Computed values

Hf3FeRh2 in P4/mmm; LAK; D(E) averaged from about 0.2 eV below to about 0.2 eV above EF: 0.600 states/eV per atom; spin polarisation in the vicinity of the Fermi level: 21.31 %; maximum local spin moment: 1.832 μB
Al5P3BiSb in R3m, no. 160, [1-100]–[0001] shear strain: +1.8%; AM05; D(E) averaged from about 0.2 eV below to about 0.2 eV above EF: 0.074 states/eV per atom
CaCu2GaSi in I4mm, on the lattice of CaRh2GaSi; DFT (PBEsol); D(E) averaged from about 0.2 eV below to about 0.2 eV above EF: 0.421 states/eV per atom; unscreened plasma energy averaged over polarisation directions: 6.102 eV; bare in-plane plasma frequency ωp,ab: 5.627 eV; c-axis Drude plasma frequency: 6.954 eV; product of resistivity and electron mean free path, averaged over directions: 10.50 10⁻¹⁶ Ω m²; basal-plane resistivity scaling figure of merit (ρ0λ): 11.18 10⁻¹⁶ Ω m²
ScRhAu2 in P4/mmm, no. 123, uniaxial strain ε = +3% along [110]; AM05; D(E) averaged from about 0.2 eV below to about 0.2 eV above EF: 0.131 states/eV per atom; strain energy Es: 6.132 meV per atom; applied uniaxial stress (σ > 0 for tension): 3.901 GPa
Ta2NbAsP2 in Amm2, no. 38, uniaxial strain ε = -2% along [001]; DFT-LDA; D(E) averaged from about 0.2 eV below to about 0.2 eV above EF: 0.162 states/eV per atom; strain energy Es: 4.431 meV per atom; applied uniaxial stress (σ > 0 for tension): -4.468 GPa
Mo4AlC2As in P-6m2, no. 187, with the lattice vectors of Nb4AlC2As; MS2; D(E) averaged from about 0.2 eV below to about 0.2 eV above EF: 0.673 states/eV per atom
MnNi3S4 in P-43m, no. 215, -1.5% (110) biaxial strain; LAK; D(E) averaged from about 0.2 eV below to about 0.2 eV above EF: 0.566 states/eV per atom
Cu3Au-type MnNi3, (001) plane strained biaxially by +1.6%, remaining dimensions unchanged; optB88-vdW; D(E) averaged from about 0.2 eV below to about 0.2 eV above EF: 1.062 states/eV per atom; average vF: 2.521 10⁵ m/s; spin polarisation in the vicinity of the Fermi level: -0.47 %; maximum local spin moment: 3.248 μB; strain energy Es: 6.518 meV per atom; average in-plane normal stress (+ tensile, − compressive): 5.647 GPa; vs experimental value: unstrained MnNi3 (Pm-3m): ordered moment = 3.5 μB (for Mn, roughly)